Calculated properties

rSCAN gives Ge2Pd3PtSi2 (Pm, #6) an electronic density of states near the Fermi level (within about 0.4 eV) of 0.248 states/eV per atom. DFT-LDA gives neutral V_Nb in N3NbTi2 (I4/mmm, #139) (30-atom cell) an electronic density of states near the Fermi level (within about 0.4 eV) of 0.397 states/eV per atom. DFT-LDA gives tungsten an electronic density of states near the Fermi level (within about 0.4 eV) of 0.498 states/eV per atom. GGA-PBE gives Ti2GaAl (Pmmm) an electronic density of states near the Fermi level (within about 0.4 eV) of 0.829 states/eV per atom, a Hill-averaged shear modulus G_H of 70.06 GPa and a Young's modulus (Voigt–Reuss–Hill average) of 175.3 GPa. GGA-PBEsol predicts that Sb_Ge in As2BeGe (R3m, #160) (1 in 7) has an electronic density of states near the Fermi level (within about 0.4 eV) of 0.126 states/eV per atom. RPBE gives ordered Sn0.5Ge0.5 (P3m1, #156) an electronic density of states near the Fermi level (within about 0.4 eV) of 0.149 states/eV per atom. GGA-PBE gives I_Se in permingeatite (Cu3SbSe4) (1 in 16) an electronic density of states near the Fermi level (within about 0.4 eV) of 0.462 states/eV per atom. PBE+D3(BJ) gives Sb_Sn in alpha-tin monoxide (under +0.5% of biaxial strain in the (001) plane, 6.25% Sb) an electronic density of states near the Fermi level (within about 0.4 eV) of 0.068 states/eV per atom. GGA-PBE predicts that In3N4Y (Pm-3m, #221) has an electronic density of states near the Fermi level (within about 0.4 eV) of 0.053 states/eV per atom. rev-vdW-DF2 predicts that N_C in rock-salt niobium carbide (12.5% N) has an electronic density of states near the Fermi level (within about 0.4 eV) of 0.339 states/eV per atom. GGA-PBEsol gives B_C in CSi9 (R3m, #160) (1 in 4) an electronic density of states near the Fermi level (within about 0.4 eV) of 0.095 states/eV per atom. In the lab, CoFe0.5Al0.5 (Pm-3m) shows an ordered moment of 2.68 μB (film, 10 nm, for Fe, 300 K, XMCD sum rules). DFT-LDA gives AlCo2Fe (Fm-3m, #225) an electronic density of states near the Fermi level (within about 0.4 eV) of 0.579 states/eV per atom and a largest local magnetic moment (spin contribution) of 2.613 μ_B. GGA-PBEsol predicts that a freestanding sheet of lanthanum tritelluride has an electronic density of states near the Fermi level (within about 0.4 eV) of 0.706 states/eV per atom. SCAN gives Hf_Zr in AlCTaZr (P-6m2, #187) (25% Hf) an electronic density of states near the Fermi level (within about 0.4 eV) of 0.312 states/eV per atom. r²SCAN predicts that neutral V_W in CMoW (I-4m2, #119) (30-atom cell) has an electronic density of states near the Fermi level (within about 0.4 eV) of 0.452 states/eV per atom. GGA-PBEsol gives CGe4Si2Sn3 (Imm2, #44) an electronic density of states near the Fermi level (within about 0.4 eV) of 0.090 states/eV per atom and a mixing enthalpy with respect to Imm2 Si5CGe4 and Imm2 Sn5CGe4 of -28.46 meV per atom.